DFT results

Pd2VMo2Se10 (P-3m1) | rVV10 | density of states within about 0.4 eV of the Fermi level: 0.665 states/eV per atom | spin polarisation near the Fermi level: 18.97 % | largest spin moment on one atom: 1.277 μB
RaCrS2 (P4/nmm) | GGA-PBEsol | elastic constant C13: 18.09 GPa | elastic constant C33: 109.1 GPa | elastic constant C44: 17.09 GPa | largest spin moment on one atom: 3.400 μB | magnetocrystalline anisotropy (positive for an easy axis): 0.111 meV/atom | magnetocrystalline anisotropy per volume (positive for an easy axis): 0.739 MJ/m³
InS (P-3m1) | r²SCAN+D3(BJ) | volume: 26 Å³ per atom [observed: InS (Pnnm): volume 23.29 Å³/atom (diffraction)]
Y2Mn3NiSi4 (P-4m2) | GGA-PBEsol | elastic Debye temperature: 508.4 K
chalcopyrite ZnGeAs2 (I-42d) | HSE | calculated band gap: 1.0 eV [observed: band gap 1.15 eV (chalcopyrite, 300 K)]
GaBN2 (P-6m2), at 1 GPa | TASK | mean electron effective mass: 0.74 electron masses
Cr2NiIr5 (I4/mmm) | PET-OMat-S (machine-learned potential) | volume: 14 Å³ per atom
ordered Mo0.5W0.5Ge2 (Cmmm), at 4 GPa | TM | density of states within about 0.2 eV of the Fermi level: 0.202 states/eV per atom
Li2PbF6 (R3) | r²SCAN | volume: 12 Å³ per atom
TlYbBr3 (Pm-3m) | HSE06+BSE | refractive index at 589 nm with excitons: 2.189
Sc8Ru2LiZn (I4/mmm) | PET-OMat-S (machine-learned potential) | elastic constant C44: 39.71 GPa | Poisson's ratio (Hill average): 0.276 | longitudinal speed of sound in a polycrystal: 5.188 km/s | transverse speed of sound in a polycrystal: 2.885 km/s | elastic Debye temperature: 349.7 K
BaVF6 (R-3m) | SevenNet-l3i5 (machine-learned potential) | shear modulus (Hill average): 16.64 GPa | Young's modulus (Hill average): 44.91 GPa | elastic constant C11: 79.23 GPa | elastic constant C12: 41.39 GPa | elastic constant C13: 28.17 GPa | elastic constant C33: 93.01 GPa
PbSiO3 (Pm-3m) | WC | volume: 10 Å³ per atom [observed: PbSiO3 (P2/c): volume 14.79 Å³/atom (diffraction)]
Sn7Ge4Pb (P3m1) | optB88-vdW | calculated band gap: 0.0 eV
monoclinic fergusonite LuNbO4, (001) biaxial strain, ε = +3% | HSE | calculated smallest direct gap: 5.510 eV | median energy of the optical transitions: 9.962 eV
MnIr2Ga4 (R-3m) | HSE12s | net magnetic moment: 0.5 μB per atom
FeIr2Al4 (I4/mmm) | HSE (remark: doubtful: it includes the strain energy of another functional's geometry) | formation energy: -0.6 eV per atom
TaAlSi (P3112) | HSE (remark: without LO-TO splitting) | highest zone-center phonon frequency: 386 cm⁻¹
DyInSe2 (R-3m) | MACE-MPA-0 (machine-learned potential) | shear modulus (Hill average): 21.50 GPa | Young's modulus (Hill average): 52.72 GPa | elastic constant C11: 64.99 GPa | elastic constant C12: 13.02 GPa | elastic constant C13: 17.40 GPa | elastic constant C33: 62.81 GPa
In2Al3AsP4 (R3m), -0.8% biaxial strain in the (0001) plane | GGA-PBEsol | hole mass (harmonic mean over directions): 0.255 m_e | energy relative to the unstrained cell: 1.450 meV/atom | mean in-plane stress, positive in tension: -1.286 GPa
NaMg2AlSeS3 (Cm), +2% biaxial strain in the (010) plane, other dimensions held | mTASK (remark: doubtful) | hole mass (harmonic mean over directions): 2.643 m_e
YBiO4 (I41/amd), on the lattice of YVO4 | r²SCAN | mean distance to the nearest neighbour: 1.960 Å | mean distance from the Bi site to its 4 nearest neighbours: 1.918 Å
SnCu2SeS2 (C2/m) | PBEsol+DMFT | largest lasting moment of a d shell in the paramagnet: 0.038 μB | largest instantaneous moment of a d shell: 0.523 μB | mass enhancement of the quasiparticles: 1.011
SrBaSb (I4/mmm) | PET-MAD-S 1.6 (machine-learned potential) | formation energy: -1.1 eV per atom